First-principles data

epsilon-indium(II) selenide by RPBE+D3 → volume 30.3 Å³ per atom
rubidium hexafluoroantimonate (R-3) by SevenNet-l3i5 (machine-learned potential) → volume 17.8 Å³ per atom
Zr<sub>2</sub>LaNaO<sub>6</sub> (P4/mmm) by PBE → volume 14.1 Å³ per atom
TiAl (P-6m2), at 12 GPa by AM05 → volume 14.8 Å³ per atom
osbornite (titanium(III) nitride) by r2SCAN+SOC → volume 9.5 Å³ per atom; vs experiment: volume 9.51 Å³/atom (diffraction)
ordered ZnSe<sub>0.5</sub>Te<sub>0.5</sub> (P3m1), uniaxial [0001] strain of -3.6% by PET-OMat-S+D3(BJ) (machine-learned potential) → volume 25.0 Å³ per atom
Au7Cu3 (C2), +3% biaxial strain in the (100) plane by SevenNet-l3i5 (machine-learned potential) → volume 16.8 Å³ per atom
In3P2As (P3m1) by PBEsol → volume 26.8 Å³ per atom
AgTlTe (Pnma) by PET-OMAD-S (machine-learned potential) → volume 26.9 Å³ per atom; vs experiment: volume 27.63 Å³/atom (diffraction)
carborundum (P3m1), at a pressure of 1 GPa by rev-vdW-DF2 → volume 10.9 Å³ per atom; vs experiment: SiC (R3m) at ambient pressure: volume 10.33 Å³/atom (diffraction)
Sn<sub>2</sub>ZnCdO<sub>6</sub> (R3), -1.6% equibiaxial strain in (0001) by PBE → volume 12.5 Å³ per atom
Co (Im-3m) by LDA → volume 10.2 Å³ per atom; vs experiment: Co (Fm-3m): volume 11.17 Å³/atom (diffraction)
CuMgP (Pnma), +2% equibiaxial strain in (100) by PBEsol → volume 14.9 Å³ per atom
monoclinic gallium sesquiselenide by PET-MAD-S 1.6 (machine-learned potential) → volume 25.4 Å³ per atom; vs experiment: volume 24.56 Å³/atom (diffraction)
PdNa<sub>2</sub>C<sub>2</sub> (P-3m1) by r2SCAN → volume 17.9 Å³ per atom
TiSi<sub>3</sub>O<sub>8</sub> (C2/m), +0.75% equibiaxial strain in (010) by SevenNet-0+D3(BJ) (machine-learned potential) → volume 8.6 Å³ per atom
NiPtCoFe (Pmmm) by PBE → volume 12.5 Å³ per atom
hexagonal close-packed elemental sodium by PBEsol → volume 36.3 Å³ per atom; vs experiment: volume 37.81 Å³/atom (5 K, diffraction)
SnInAg (F-43m) by r2SCAN → volume 26.1 Å³ per atom
MnLi<sub>2</sub>O<sub>2</sub>F (Cc), -1% equibiaxial strain in (001) by CHGNet 0.3.0 (machine-learned potential) → volume 9.2 Å³ per atom
GeBiInTe<sub>4</sub> (I-4m2), at a pressure of 8 GPa by PBE → volume 28.3 Å³ per atom
Sr<sub>2</sub>Ag<sub>2</sub>AsBi (P-6m2) by PBEsol → volume 26.6 Å³ per atom
LaFeSi (P4/nmm), -1.5% uniaxial strain along [001] by r2SCAN → volume 19.9 Å³ per atom
NbCr<sub>2</sub>N<sub>3</sub> (Immm) by vdW-DF-cx → volume 9.4 Å³ per atom
Ti3C2Ge (P63/mmc) by PET-OMat-S (machine-learned potential) → volume 12.4 Å³ per atom
Hf2Zr2CN3 (P-6m2) by PBEsol → volume 12.4 Å³ per atom
ordered Mg<sub>0.5</sub>Zn<sub>0.5</sub>O (P3m1), uniaxial [0001] strain of -1% by PBE → volume 12.2 Å³ per atom
RuWN (P4/nmm), uniaxial [100] strain of +2.4% by r2SCAN+SOC → volume 11.6 Å³ per atom
ZnCdSSe (Pmm2), -0.8% equibiaxial strain in (001) by Stillinger-Weber (force field) → volume 23.5 Å³ per atom
hcp elemental ruthenium, at a pressure of 4 GPa by PET-OMat-S (machine-learned potential) → volume 13.6 Å³ per atom; vs experiment: Ru (P63/mmc) at ambient pressure: volume 13.55 Å³/atom (diffraction)
BiGaSe2Te (R3m) by r2SCAN+D3(BJ) → volume 26.8 Å³ per atom
ordered Sc<sub>0.5</sub>In<sub>0.5</sub>N (P4/mmm) by PBE → volume 12.3 Å³ per atom